DFT results

B2Pd3 in R-3c, rhombohedral, spin-orbit: if heavy
functional: linear response in r²SCAN
electron-phonon coupling λ: 0.31

MgAl2Si2 in P-3m1, spin-orbit: if heavy
functional: linear response in r²SCAN
electron-phonon coupling λ: 0.24

LaSi2 (lanthanum disilicide) in P6/mmm, hexagonal
functional: linear response in PBEsol
electron-phonon coupling λ: 0.94

BCY2 in C2/m, monoclinic, spin-orbit: if heavy
functional: linear response in r²SCAN
electron-phonon coupling λ: 0.30

Ga3S4 in P-3m1, trigonal, spin-orbit: if heavy
functional: linear response in r²SCAN
electron-phonon coupling λ: 0.93

NiAs-type palladium monotelluride
functional: linear response in r²SCAN
electron-phonon coupling λ: 0.80
experiment: electron–phonon coupling constant = 0.7 (polycrystal, by McMillan's formula, McMillan formula from Tc and a Debye temperature of 200 K)

AlCTi2 MAX phase
functional: linear response in r²SCAN
electron-phonon coupling λ: 0.16

N3OZr3 in I-43m, cubic, spin-orbit: if heavy
functional: linear response in r²SCAN
electron-phonon coupling λ: 0.70

ordered Na0.5Li0.5C6 in Pmmm, orthorhombic, spin-orbit: if heavy
functional: linear response in r²SCAN
electron-phonon coupling λ: 0.42

N2S2ScZr2 in R-3m, rhombohedral, spin-orbit: if heavy
functional: linear response in r²SCAN
electron-phonon coupling λ: 0.31

Ge4Nd2NiRh3 in P-4m2, tetragonal
functional: linear response in r²SCAN
electron-phonon coupling λ: 0.73

BiPd4Te7 in R3, rhombohedral
functional: linear response in r²SCAN
electron-phonon coupling λ: 0.77

Ti3NbN4 in P63/mmc, spin-orbit: if heavy
functional: linear response in r²SCAN
electron-phonon coupling λ: 0.88

MoTc6C in P3m1
functional: linear response in r²SCAN
electron-phonon coupling λ: 1.01

Pt3Sc2Si2 in Pbam, orthorhombic
functional: linear response in r²SCAN
electron-phonon coupling λ: 0.15

V3N in P21, spin-orbit: if heavy
functional: linear response in r²SCAN
electron-phonon coupling λ: 0.38

Sc3BC3 in Cmcm, spin-orbit: if heavy
functional: linear response in r²SCAN
electron-phonon coupling λ: 0.25

C3Nb2Ti in I4/mmm, tetragonal
functional: linear response in r²SCAN
electron-phonon coupling λ: 0.68

MoTc3Zr2 in P6_3/mmc, hexagonal, spin-orbit: if heavy
functional: linear response in r²SCAN
electron-phonon coupling λ: 1.69

Ti9N8 in P-31m, spin-orbit: if heavy
functional: linear response in r²SCAN
electron-phonon coupling λ: 0.53